Computed values

r2SCAN+rVV10 run on C13H9NO4 (space group P-1) finished: hydrostatic pressure coefficient of the energy gap = -114 meV/GPa, computed band gap volume deformation potential = 1.64 eV, computed direct-gap volume deformation potential a_V = 1.38 eV, bulk modulus = 14.4 GPa
r2SCAN+U run on triclinic MoCaO3 (space group P-1, no. 2) finished: hydrostatic pressure coefficient of the energy gap = -9.5 meV/GPa, computed band gap volume deformation potential = 1.66 eV, computed direct-gap volume deformation potential a_V = 1.91 eV, normalized volume derivative of the magnetic moment, (V/M)(dM/dV) = 0.37, bulk modulus = 176 GPa
r²SCAN run on Sr6Mg7H26 (space group C2/m) finished: hydrostatic pressure coefficient of the energy gap = -20.0 meV/GPa, computed band gap volume deformation potential = 0.81 eV, computed direct-gap volume deformation potential a_V = 0.71 eV, bulk modulus = 40.7 GPa
r²SCAN run on orthorhombic RhPSe (space group Pmn2_1, no. 31) finished: hydrostatic pressure coefficient of the energy gap = 12.4 meV/GPa, computed band gap volume deformation potential = -1.91 eV, computed direct-gap volume deformation potential a_V = 0.04 eV, bulk modulus = 154 GPa
r²SCAN run on rhombohedral V2Sr2BaO8 (space group R-3m, no. 166) finished: hydrostatic pressure coefficient of the energy gap = 15.2 meV/GPa, computed band gap volume deformation potential = -1.29 eV, computed direct-gap volume deformation potential a_V = -1.20 eV, bulk modulus = 84.7 GPa
r2SCAN+rVV10 run on orthorhombic SnGe3Te4 (space group Pmn2_1, no. 31) finished: hydrostatic pressure coefficient of the energy gap = -203 meV/GPa, computed band gap volume deformation potential = 6.37 eV, computed direct-gap volume deformation potential a_V = 6.44 eV, bulk modulus = 31.4 GPa; vs measured: SnGe3Te4 (alloy, R3m): bulk modulus 34 GPa (resonant ultrasound spectroscopy at room temperature)
r2SCAN+rVV10 run on tetragonal AlInZnSe4 (space group I-4, no. 82) finished: hydrostatic pressure coefficient of the energy gap = 50.7 meV/GPa, computed band gap volume deformation potential = -2.12 eV, computed direct-gap volume deformation potential a_V = -2.12 eV, bulk modulus = 41.9 GPa
r²SCAN run on monoclinic CdCu2GeTeS3 (space group Cm, no. 8) finished: hydrostatic pressure coefficient of the energy gap = 51.9 meV/GPa, computed band gap volume deformation potential = -3.56 eV, computed direct-gap volume deformation potential a_V = -3.56 eV, bulk modulus = 68.5 GPa